DFT results

MACE-MPA-0+D3(BJ) (machine-learned potential) gives LaYO₃ (lanthanum yttriate) [P3m1] ((101̄0) in-plane biaxial strain of +1.5%) a mean atomic volume of 15 Å3/atom.
PBEsol gives HfSnO₄ [Cm] a mean atomic volume of 14 Å3/atom.
PET-OMat-S (machine-learned potential) gives Sc₃Fe₂Si₃ [Cmcm] a mean atomic volume of 16 Å3/atom.
PBE predicts that Pt₆GaPb [P4/mmm] has a mean atomic volume of 16 Å3/atom.
PBE predicts that cubic strontium hafnium oxide [Pm3̄m] has a mean atomic volume of 14 Å3/atom.
MACE-MPA-0 (machine-learned potential) gives rhombohedral silver tantalate [R3c] a mean atomic volume of 13 Å3/atom. Experiment gives AgTaO3 (R3c) a volume of 12.10 Å³/atom (diffraction).
PET-OMAD-S (machine-learned potential) predicts that Rb₂MgZnF₆ [P4/mmm] has a mean atomic volume of 14 Å3/atom.
GFN1-xTB (tight binding) predicts that WMo3S8 [Pmm2] (+2.4% biaxial strain in the (010) plane) (remark: doubtful: it relaxed to a cell whose proportions differ from the given one's by over 8%) has a mean atomic volume of 18 Å3/atom.
PET-OMAD-S (machine-learned potential) predicts that Pb₃SnS₂Se₂ [Pmmm] (ε_[100] = -3%, uniaxial) has a mean atomic volume of 26 Å3/atom.
MACE-MPA-0 (machine-learned potential) predicts that MnFePt₂ [Pmmm] (ε_[010] = -1.6%, uniaxial) has a mean atomic volume of 14 Å3/atom.
SevenNet-0+D3(BJ) (machine-learned potential) predicts that GaAlN₂ [P3m1] (P3m1 site ordering, fraction of unlike pairs = 12%) has a mean atomic volume of 11 Å3/atom.
MACE-MPA-0 (machine-learned potential) gives rock-salt nickelous oxide a mean atomic volume of 10 Å3/atom. When it is measured, the volume is 9.12 Å³/atom (diffraction).